First-principles data

Crystal & Symmetry & Case & Method & Remark & Highest-frequency Γ mode without LO–TO splitting [1/cm] & measured \\
\hline
Zr2PtNiSi2 & P2_1/m, monoclinic & - & MACE-MPA-0 (machine-learned potential) & without LO-TO splitting & 352 & - \\
cubic spinel CdIn2O4 & - & - & LDA & without LO-TO splitting & 603 & - \\
PtS2 & P-3m1, trigonal & +2% biaxial strain parallel to (0001) & LDA & without LO-TO splitting & 354 & PtS2 (P-3m1): highest zone-centre phonon 343 cm⁻¹ (film, Raman) \\
Ba2PbSnO6 & Fm-3m & - & r²SCAN & without LO-TO splitting & 721 & - \\
Zr2CN & P4/mmm, tetragonal & [001] axis strained uniaxially by -3% & MACE-MPA-0 (machine-learned potential) & without LO-TO splitting & 487 & - \\
rock-salt LiCl & - & - & LDA & without LO-TO splitting & 229 & LiCl (Fm-3m): highest zone-centre phonon 201 cm⁻¹ (film, far-infrared transmission) \\
A7 Sb & - & - & PET-OMat-S (machine-learned potential) & without LO-TO splitting & 149 & highest zone-centre phonon 150 cm⁻¹ (at room temperature, by Raman spectroscopy, on crystalline antimony of 99.999% purity) \\
alpha-LiAlO2 & R-3m, rhombohedral & [0001] axis strained uniaxially by -1% & r²SCAN & without LO-TO splitting & 734 & - \\
FeAl & Pm-3m & -2% uniaxial strain along [001] & EAM (force field) & without LO-TO splitting & 270 & - \\
ScPtSb & F-43m, cubic & at the lattice parameters of ScNiSb & r²SCAN & without LO-TO splitting & 290 & - \\
TaW & Cmmm, orthorhombic & - & MACE-MPA-0 (machine-learned potential) & without LO-TO splitting & 180 & - \\
Zn2Cl3Br & P3m1 & - & PET-OMat-S+D3(BJ) (machine-learned potential) & without LO-TO splitting & 268 & - \\
GeSi7 & Pm & - & r²SCAN & without LO-TO splitting & 507 & - \\
Cs2PdI6 & Fm-3m, cubic & - & MACE-MPA-0 (machine-learned potential) & without LO-TO splitting & 183 & - \\
PtPd2NiGe4 & Pm, monoclinic & - & PET-OMat-S (machine-learned potential) & without LO-TO splitting & 244 & - \\
InCuGa2O4 & P-6m2, hexagonal & - & LDA & without LO-TO splitting & 741 & - \\
L10 PdPt & P4/mmm & - & BLYP & without LO-TO splitting & 172 & - \\
YF3 & Pm-3m, cubic & R32 phase prior to relaxation & PBEsol & without LO-TO splitting & 426 & YF3 (Pnma): highest zone-centre phonon 514 cm⁻¹ (295 K, polarized Raman) \\
Ni4In7Sb & R3m, rhombohedral & - & SevenNet-0 (machine-learned potential) & without LO-TO splitting & 171 & - \\
GeSi2 & C2/m, monoclinic & -3% biaxial strain parallel to (001) & PET-MAD-S 1.6 (machine-learned potential) & without LO-TO splitting & 526 & - \\
KSrCO3F & P-6m2, hexagonal & - & r²SCAN & without LO-TO splitting & 1441 & - \\
Ca3PSb & Pmm2, orthorhombic & (010) in-plane biaxial strain of -2.25%, no out-of-plane cell relaxation & PBEsol & without LO-TO splitting & 287 & - \\
B2 TiRh & - & - & PBE & without LO-TO splitting & 182 & - \\
Mg2ZrSnO6 & P4/mmm, tetragonal & - & LDA & without LO-TO splitting & 902 & - \\
AgLiO & P6_3/mmc, hexagonal & - & PBE & without LO-TO splitting & 588 & - \\
hexagonal NiS & - & +2.4% biaxial strain parallel to (0001) & PET-OMat-S (machine-learned potential) & without LO-TO splitting & 266 & unstrained NiS (R3m): highest zone-centre phonon 370 cm⁻¹ (Raman) \\
wurtzite InP & - & - & r²SCAN & without LO-TO splitting & 332 & InP (zinc blende (B3), F-43m): highest zone-centre phonon 306.9 cm⁻¹ (confocal micro-Raman) \\
SnBiSbTe4 & - & freestanding sheet, isotropic in-plane strain of -1.5% & PET-OMAD-S (machine-learned potential) & without LO-TO splitting & 166 & - \\
Al2O3 & R3m, rhombohedral & - & PET-OMat-S+D3(BJ) (machine-learned potential) & without LO-TO splitting & 857 & Al2O3 (corundum, R-3c): highest zone-centre phonon 751 cm⁻¹ (ceramic, Raman backscattering) \\
Ni3Ag3Ga2 & Pmmm, orthorhombic & - & MACE-MPA-0 (machine-learned potential) & without LO-TO splitting & 208 & - \\
Pd5CoGe3 & Amm2, orthorhombic & - & PET-OMat-S (machine-learned potential) & without LO-TO splitting & 260 & - \\
alpha-Sn & Fd-3m & - & PBEsol & without LO-TO splitting & 185 & Sn (diamond cubic (alpha-Sn), Fd-3m): highest zone-centre phonon 198 cm⁻¹ (film, 300 K, Raman spectroscopy) \\